rSCAN gives 2H-MnBaO<sub>3</sub> (space group P6<sub>3</sub>/mmc) (remark: not the ground state; doubtful: it includes the strain energy of another functional's geometry) an energy of formation of -2.58 eV per atom. MACE-MPA-0 (machine-learned potential) gives CoLaP<sub>3</sub> (space group C2/m) an energy of formation of -0.52 eV per atom. PBE+D3 gives beta-Si<sub>3</sub>N<sub>4</sub> (space group P6<sub>3</sub>/m) (relaxed from P63) (remark: doubtful: it includes the strain energy of another functional's geometry) an energy of formation of -1.09 eV per atom. Experiment gives it a formation enthalpy of -828 kJ/mol (powder, 298.15 K, fluorine combustion calorimetry). PBEsol gives VWO<sub>4</sub> (space group Immm) an energy of formation of -2.26 eV per atom. r²SCAN gives HfCoB2 (space group I-4m2) (remark: doubtful: it includes the strain energy of another functional's geometry) an energy of formation of -0.41 eV per atom. PBE predicts that Sn<sub>2</sub>Sr<sub>2</sub>Se<sub>3</sub>Te<sub>3</sub> (space group Cm) has an energy of formation of -0.85 eV per atom. LDA predicts that Ga<sub>3</sub>In<sub>2</sub>Y<sub>3</sub> (space group P-6m2) has an energy of formation of -0.33 eV per atom. optB88-vdW gives V<sub>2</sub>Sn<sub>3</sub>S<sub>2</sub>Se<sub>8</sub> (space group P3m1) (remark: doubtful: it includes the strain energy of another functional's geometry) an energy of formation of -0.45 eV per atom. r²SCAN predicts that In<sub>2</sub>Ba<sub>3</sub>O<sub>3</sub>Se<sub>3</sub> (space group Imm2) has an energy of formation of -1.82 eV per atom. r²SCAN gives NiCu7In4 (space group P-3m1) an energy of formation of 0.02 eV per atom. PBEsol predicts that NbW3Si8 (space group Cmmm) has an energy of formation of -0.48 eV per atom. PBE+D3(BJ) predicts that LiGaO2 (space group P4mm) has an energy of formation of -1.57 eV per atom. PET-MAD-S 1.6+D3(BJ) (machine-learned potential) gives Sn<sub>3</sub>Si<sub>3</sub>N<sub>8</sub> (space group P-6) an energy of formation of -0.50 eV per atom. r²SCAN gives TiZrHfN<sub>3</sub> (space group P3m1) (remark: doubtful: it includes the strain energy of another functional's geometry) an energy of formation of -1.96 eV per atom. SevenNet-0 (machine-learned potential) gives LaSm (space group P4/mmm) an energy of formation of 0.01 eV per atom. PBEsol gives HfWCSn (space group R3m) an energy of formation of -0.32 eV per atom.